Co2FeGe6 (#164)
functional: r2SCAN
volume: 15.1 Å3/atom

K2C2O5 (potassium pyrocarbonate) (#1)
functional: r2SCAN
volume: 15.8 Å3/atom

K2O8V3 (#1)
functional: r2SCAN
volume: 16.0 Å3/atom

CaTa4O11 (P6322)
functional: HSE06
volume: 12.8 Å3/atom
measured: volume 12.84 Å³/atom (diffraction)

BiGd5Pd2 (#140)
functional: PBE
volume: 27.4 Å3/atom

NaGdIn2Br6 (C2)
functional: r2SCAN
volume: 38.2 Å3/atom

Ag2Sn2Sr (#139)
functional: PBE
volume: 26.4 Å3/atom
measured: volume 25.58 Å³/atom (diffraction)

Cu3LuS3 (#36)
functional: r2SCAN
volume: 17.3 Å3/atom

H5Rb3Zn (#140)
functional: r2SCAN
volume: 19.8 Å3/atom

Na2HfF6 (sodium hexafluorohafnate) (#189)
functional: r2SCAN
volume: 11.1 Å3/atom

ZrCoSn (P-62m)
functional: PBE
volume: 17.7 Å3/atom
measured: volume 17.48 Å³/atom (diffraction)

Th2PaO6 (Immm)
functional: r2SCAN
volume: 14.4 Å3/atom

PdSe4SnTl2 (#140)
functional: r2SCAN+rVV10
volume: 27.0 Å3/atom

AgF10LiTe2 (#2)
functional: HSE06+D3
volume: 15.0 Å3/atom

F6FeMn2 (#12)
functional: r2SCAN+U
volume: 12.5 Å3/atom

Nb3SiTe6 (#7)
functional: r2SCAN+rVV10
volume: 26.3 Å3/atom
measured: Nb3SiTe6 (Pnma): volume 25.47 Å³/atom (diffraction)